First-principles data

* ZnMg3Te4 (#65): GGA-PBEsol calculated band gap 0.2 eV
* Ta2O5 (010) surface (#65), film thickness 13.0 Å: GGA-PBE calculated band gap 0.7 eV [experiment: Ta2O5 (phase not stated): band gap 4.0 eV (n-type)]
* chalcopyrite SnZnSb2 (110) surface, film thickness 8.9 Å: optB88-vdW (remark: doubtful: the gap is so narrow that the bands may be crossed or inverted) calculated band gap 0.1 eV [experiment: bulk SnZnSb2 (chalcopyrite, I-42d): band gap 0.4 eV]
* Al2SbP (11-20) surface (#160), film thickness 8.2 Å: HSE calculated band gap 1.5 eV
* SnCu2S3 (010) surface (#9), film thickness 5.7 Å: HSE calculated band gap 0.8 eV
* In2AlGaP2As2 (Pm): GW (G0W0 from PBE) calculated band gap 1.0 eV
* HgCdSSe (#160): HSE calculated band gap 0.8 eV
* ScCd3, (0001) film, about 10 Å thick: HSEsol calculated band gap 0.0 eV
* TiHfN2BrCl (#6): r2SCAN+rVV10 calculated band gap 1.4 eV
* Mg3Zn5Se6Te2 (P1): HSE06@PBE calculated band gap 2.2 eV
* beta-Si3N4 (P63/m): PBEsol+D3 calculated band gap 3.9 eV [experiment: Si3N4 (Fd-3m): band gap 4.85 eV (powder, soft X-ray emission and absorption)]
* keatite (SiO2): PW91 calculated band gap 6.1 eV [experiment: SiO2 (quartz, P3121): band gap 9.0 eV (approximate)]
* Ta2YNdO8 (#3): r2SCANh calculated band gap 4.3 eV
* Al4AsSb3 (#215): HSE03 calculated band gap 1.3 eV
* Al3GaO6 (#148): r2SCAN+D4 calculated band gap 5.4 eV [experiment: Al3GaO6 (alloy, R-3c): band gap 7.88 eV (film, XPS energy-loss onset)]
* anatase-type SnO2 (100) surface, film thickness 4.0 Å: HSE06@PBE calculated band gap 3.6 eV [experiment: bulk SnO2 (rutile, P42/mnm): band gap 3.5 eV]